First-principles data

According to PET-OMat-S (machine-learned potential), Ca2ScAuS6 (Fm-3m) has a mean atomic volume of 23 Å³ per atom.

At the rev-vdW-DF2 level, In4AlN4Sb (R3m) shows a mean atomic volume of 18 Å³ per atom.

At the MACE-MPA-0 (machine-learned potential) level, CoNi4Al5 (P3m1) (-2.4% biaxial strain in the (0001) plane) shows a mean atomic volume of 12 Å³ per atom.

According to HSE06, VCr7 (I4/mmm) (at 6 GPa) has a mean atomic volume of 11 Å³ per atom.

At the PBEsol level, SrAg2Te2 (I4/mmm) shows a mean atomic volume of 26 Å³ per atom.

At the PBEsol level, Mn2In (Cmcm) (remark: not the ground state) shows a mean atomic volume of 15 Å³ per atom.

At the rSCAN level, TiNi3SiGe (P-6m2) shows a mean atomic volume of 12 Å³ per atom.

According to PBEsol, Fe3Ir (P4/mmm) (+2.4% biaxial strain in the (001) plane) has a mean atomic volume of 12 Å³ per atom.

According to r²SCAN, germanium disulfide (I-42d) (ε_[001] = +3%, uniaxial) has a mean atomic volume of 24 Å³ per atom. Experiment gives unstrained GeS2 (I-42d) a volume of 22.88 Å³/atom (diffraction).

According to r²SCAN, In4Pd6SnPb (C2/m) (+0.5% (100) biaxial strain) has a mean atomic volume of 18 Å³ per atom.

At the r²SCAN level, K4Ta3NbO12 (Im-3m) (-1% (111) biaxial strain) shows a mean atomic volume of 13 Å³ per atom.

According to r²SCAN, Mn2Ta2CSi2 (I4/mmm) (remark: doubtful) has a mean atomic volume of 13 Å³ per atom.

According to HSE06, LaPdSi2 (Cmcm) has a mean atomic volume of 19 Å³ per atom.

According to r²SCAN, VNi2Si3 (P-4m2) has a mean atomic volume of 13 Å³ per atom.

At the PBEsol level, Na4MgSi2Se6 (C2) shows a mean atomic volume of 23 Å³ per atom.

According to rev-vdW-DF2, V2CAs2 (R-3m) (+1.5% (0001) biaxial strain) has a mean atomic volume of 15 Å³ per atom.

At the PET-MAD-S 1.6 (machine-learned potential) level, Sc5Sn4 (C2/m) shows a mean atomic volume of 23 Å³ per atom.

According to SevenNet-l3i5 (machine-learned potential), Ba6ZrO8 (Fm-3m) has a mean atomic volume of 22 Å³ per atom.

According to rev-vdW-DF2, 1T-NbS2 (P-3m1) (-1% uniaxial strain along [11-20]) has a mean atomic volume of 19 Å³ per atom.

At the MACE-MPA-0 (machine-learned potential) level, LiHf3O6 (Cm) shows a mean atomic volume of 12 Å³ per atom.

According to MACE-MPA-0 (machine-learned potential), K2CuCoH6 (P-3m1) has a mean atomic volume of 13 Å³ per atom.

At the PET-OMat-S (machine-learned potential) level, PtAl4Ge (P4/mmm) shows a mean atomic volume of 18 Å³ per atom.

According to r2SCAN+rVV10, Ni12AlP3 (P4/mmm) (at 3 GPa) has a mean atomic volume of 10 Å³ per atom.

At the HSE06 level, Sc2VAsO8 (Amm2) (+0.75% (001) biaxial strain) shows a mean atomic volume of 13 Å³ per atom.